{"formula": "GaAgSiSe4", "sg": "I-4", "xc": "hybrid DFT (HSE06)", "calculated band gap [eV]": 2.74, "measured": "GaAgSiSe4 (orthorhombic): band gap = 2.63 eV"}
{"formula": "epsilon-FeSi-type nickel monosilicide", "case": "[111] axis strained uniaxially by -2.4%", "xc": "DFT (PBEsol)", "volume [Å³ per atom]": 11.1, "measured": "unstrained NiSi (Pnma): volume = 12.15 Å³/atom (diffraction)"}
{"formula": "K4Au4Se2TeS", "sg": "Imm2", "xc": "hybrid DFT (HSE06)", "density [g/cm³]": 5.401, "mean distance to the nearest neighbour [Å]": 2.722, "lattice constant a [Å]": 6.634, "lattice constant b [Å]": 14.51, "lattice constant c [Å]": 8.061, "mean distance from the K site to its first shell of neighbours [Å]": 3.728}
{"formula": "KAgBiCl6", "sg": "C2", "xc": "DFT-LDA", "remark": "doubtful: the average over energy may be far from the value at the Fermi level itself, and can even change the other way", "density of states within about 0.2 eV of the Fermi level [states/eV per atom]": 0.572}
{"formula": "copper platinum boride (CuPtB2)", "sg": "I-4m2", "case": "at p = 4.5 GPa", "xc": "DFT (PBEsol)", "volume [Å³ per atom]": 12.2}
{"formula": "Sc2Ti4C3", "sg": "C2/m", "xc": "hybrid DFT (HSE06)", "elastic Debye temperature [K]": 582.0}
{"formula": "magnesium cadmium zinc sulfide (MgCdZn3S5)", "sg": "R3m", "case": "under biaxial strain of +2% in the (0001) plane", "xc": "DFT (PBEsol)", "energy relative to the unstrained cell [meV/atom]": 6.367, "mean in-plane stress, positive in tension [GPa]": 2.391}
{"formula": "indium(III) bromide (InBr3)", "sg": "C2/m", "xc": "DFT-LDA", "remark": "doubtful: it includes the strain energy of another functional's geometry", "formation energy [eV per atom]": -1.12, "measured": "formation enthalpy = -428.9 kJ/mol, or -1.111 eV/atom (298 K)"}